r2SCAN+U predicts that CoMn2O6 (C2/m) has a formation energy of -1.50 eV per atom.
DFT (PBE) gives BeH(BH4) (Cc) a formation energy of -0.08 eV per atom.
r2SCAN meta-GGA gives thorium dodecaboride (Fm-3m) a formation energy of -0.26 eV per atom.
rev-vdW-DF2 predicts that BaPb2P2 (P63/mmc) has a formation energy of -0.50 eV per atom.
r2SCAN+U gives LiFeSi2O6 (P21) a formation energy of -2.54 eV per atom.
r2SCAN meta-GGA gives NaRaSF (R-3m) a formation energy of -2.56 eV per atom.
r2SCAN meta-GGA predicts that TiPtPb (F-43m) has a formation energy of -0.62 eV per atom.
r2SCAN meta-GGA gives Cs2LiLuSb2 (P-4m2) a formation energy of -0.87 eV per atom.
r2SCANh gives KAc3SnS7 (P63) a formation energy of -1.92 eV per atom.
r2SCAN0 gives Rb3LuBr6 (R3) a formation energy of -2.14 eV per atom.
r2SCAN meta-GGA gives beta-zinc oxalate a formation energy of -1.34 eV per atom. As measured, it has a formation enthalpy of -984.7 kJ/mol, or -1.458 eV/atom (powder).
r2SCAN meta-GGA predicts that Y2OsIr3B4 (C2) has a formation energy of -0.78 eV per atom.
r2SCAN meta-GGA gives Na2ZnSn5 (C2) a formation energy of -0.15 eV per atom.
rev-vdW-DF2 predicts that ScTeI (Pmmn) has a formation energy of -1.25 eV per atom.
r2SCAN+rVV10 predicts that potassium magnesium vanadate (Cc) has a formation energy of -2.69 eV per atom.
r2SCAN+rVV10 gives MgCdS2 (Cmmm) a formation energy of -1.18 eV per atom.
r2SCAN+rVV10 predicts that ZnSi(OH)6 (R3) has a formation energy of -1.55 eV per atom.
HSEsol gives barium tellurite (P21/m) a formation energy of -2.01 eV per atom.
r2SCAN+rVV10 predicts that LiTaOCl4 (C2/m) has a formation energy of -2.07 eV per atom.
r2SCAN meta-GGA gives LiMgPtP (F-43m) a formation energy of -0.61 eV per atom.
HSE06 hybrid DFT gives magnesium dimolybdate (C2) a formation energy of -2.11 eV per atom.
r2SCAN+rVV10 predicts that α-uranium oxytetrafluoride has a formation energy of -3.46 eV per atom. When UOF4 (phase not stated) is measured, the formation enthalpy is -1924.6 kJ/mol, or -3.3245 eV/atom (298.15 K).
r2SCANh gives AgCuAl2S4 (I-4) a formation energy of -0.97 eV per atom.
r2SCAN meta-GGA predicts that CePtSi (Pnma) has a formation energy of -1.17 eV per atom.